First-principles data

Mg24Zn4CrV3O32 (P4/mmm) | r2SCAN+U | volume 9.5 Å³ per atom
Y4Al3Cr3F30 (R-3) | r2SCAN meta-GGA | volume 13.7 Å³ per atom
CuMn2Te6 (Pbca) | r2SCAN meta-GGA | volume 26.6 Å³ per atom
Cu7S4 (P1) | r2SCAN meta-GGA | volume 15.6 Å³ per atom; vs lab value: Cu7S4 (Pnma): volume 15.48 Å³/atom (diffraction)
CoIr2 (P63/mmc) | DFT-LDA | volume 12.7 Å³ per atom
AsTe (Fm-3m) | r2SCAN+rVV10 | volume 25.4 Å³ per atom
Cu3Zn2TaO6 (C2/m) | HSEsol | volume 11.7 Å³ per atom
KBe2(BO3)F2 (R32) | r2SCAN meta-GGA | volume 11.6 Å³ per atom; vs lab value: volume 11.78 Å³/atom (diffraction)
Ca2Co3O8 (R-3m) | r2SCAN+U | volume 11.2 Å³ per atom
Nb3Cu2Tl2 (P4/nmm) | r2SCAN meta-GGA | volume 19.3 Å³ per atom
BaHg2F6 (I4/mmm) | r2SCAN+U | volume 15.9 Å³ per atom
ReSi3P3 (R3m) | r2SCAN meta-GGA | volume 19.0 Å³ per atom
BeCo23O24 (P1) | r2SCAN+U | volume 11.7 Å³ per atom
Ba3CoTa2O9 (P-3m1) | r2SCAN meta-GGA | volume 13.7 Å³ per atom
Sc2BC2 (I4/mmm) | r2SCAN meta-GGA | volume 11.8 Å³ per atom
Na2NiGa6Al20O41 (C2/m) | r2SCAN meta-GGA | volume 9.8 Å³ per atom
Chevrel-phase MgMo3Se4 (P-1) | r2SCAN meta-GGA | volume 20.9 Å³ per atom
Ag16In16TeSe16S15 (P2) | HSEsol | volume 25.7 Å³ per atom
Mg3In4 (I4/mmm) | r2SCAN+rVV10 | volume 22.9 Å³ per atom
HfSiAs (P4/nmm) | r2SCAN meta-GGA | volume 17.6 Å³ per atom
V3Cu4 (Fmmm) | DFT (PBEsol) | volume 12.0 Å³ per atom
CuIn8Ga7Al16O48 (P2) | HSE06 hybrid DFT | volume 11.6 Å³ per atom
ZrCrGe (Pnma) | r2SCAN meta-GGA | volume 17.2 Å³ per atom
LaAcN2 (Cm), spin polarization neglected | r2SCAN+rVV10 | volume 19.9 Å³ per atom
SrMn4(PO4)6 (R-3) | HSE06 hybrid DFT | volume 11.8 Å³ per atom
Tl2Zr4N3 (P-3m1) | r2SCAN meta-GGA | volume 16.2 Å³ per atom
Hf3SeS (P4/nmm) | r2SCAN+D4 | volume 20.0 Å³ per atom
NiPdGe (P-62m) | r2SCAN meta-GGA | volume 13.4 Å³ per atom
CaTa3Ru4 (Im-3m) | r2SCAN meta-GGA | volume 16.1 Å³ per atom
SrHPO4 (P2_12_12_1) | HSE06 hybrid DFT | volume 12.7 Å³ per atom
Sc3Hf2N5 (R-3m) | r2SCAN meta-GGA | volume 11.4 Å³ per atom
Sr5Nb4O15 (P-3c1) | r2SCAN meta-GGA | volume 13.3 Å³ per atom; vs lab value: volume 13.30 Å³/atom (293 K, diffraction)